EAM (force field) gives Fe2PdNi5 in Pbam (+1% biaxial strain in the (001) plane, other dimensions held) a strain energy of 2.217 meV per atom and a mean in-plane stress σ∥ (positive = tensile) of 2.937 GPa. In the lab, TaS2 (phase not stated) shows a formation enthalpy of -84.6 kcal/mol (298 K). r2SCAN+D3(BJ) gives TaS2 (tantalum disulfide) in R-3m, no. 166 a ΔHf of -1.26 eV atom⁻¹. r2SCAN meta-GGA predicts that CoCuIn in I4mm, no. 107 has an a of 3.036 Å, a lattice constant c of 8.998 Å, a density ρ of 9.501 g/cm^3, a mean NN distance of 2.548 Å, a minimum first-shell distance around Cu of 2.493 Å and a longest Cu–X distance (X = first-shell neighbor) of 3.233 Å. rev-vdW-DF2 gives Hf2WS2Se4 in Cm, no. 8 a density ρ of 7.712 g/cm^3, a mean NN distance of 2.554 Å, an a of 18.43 Å, a unit-cell parameter b of 3.529 Å, a lattice constant c of 6.096 Å and a β (conventional cell) of 90.59 degrees. DFT (PBEsol) gives Pb4Zn2Se3Te3 in Cm, no. 8 (at p = 1.5 GPa) a computed E_gap of 0.33 eV. MACE-MPA-0 (machine-learned potential) gives Ti3MoRu2 in P-3m1, no. 164 a softest optical mode frequency at q = 0 (negative if unstable) of 106.8 cm⁻¹. As measured, Ir (Fm-3m) has a volume of 14.15 Å³/atom (diffraction). r2SCAN-L predicts that fcc Ir in Fm-3m has an average volume per atom of 14.5 Å³ per atom. r2SCAN meta-GGA predicts that VMoPt8 in P4/m, no. 83 has a ΔHf of -0.33 eV atom⁻¹. HSE06 hybrid DFT gives Sc6Bi2SbS3 in C2/m (on the lattice of Sc6Bi2SbSe3) a density of states N(E) averaged over approximately EF ± 0.4 eV of 0.408 states/eV per atom. AM05 predicts that SrLaCu2Ge12 in I4/mmm has a computed E_gap of 0.00 eV. r2SCAN+D3(BJ) gives C4F6 in R-3m (at 3 GPa) (remark: doubtful) a hole conductivity effective mass (directional harmonic mean) of 5.883 mₑ. r2SCAN+rVV10 gives Ti4CuNi in P4/mmm, no. 123 (at p = 4 GPa) a density of states N(E) averaged over approximately EF ± 0.2 eV of 0.596 states/eV per atom. HLE16 gives H3CdSI3 in P1, no. 1 a computed E_gap of 3.01 eV. In experiments on SrTa4O11 (P6322), the volume is 13.05 Å³/atom (295 K, diffraction). r2SCAN meta-GGA gives SrTa4O11 in P6_322, no. 182 an average volume per atom of 13.2 Å³ per atom. PET-OMat-S (machine-learned potential) gives K3BrI2 in Imm2, no. 44 (remark: without LO-TO splitting) a highest-frequency Γ mode without LO–TO splitting of 115 cm⁻¹. SevenNet-0 (machine-learned potential) gives RbMoTeO6 in P-31m, no. 162 an average volume per atom of 17.7 Å³ per atom.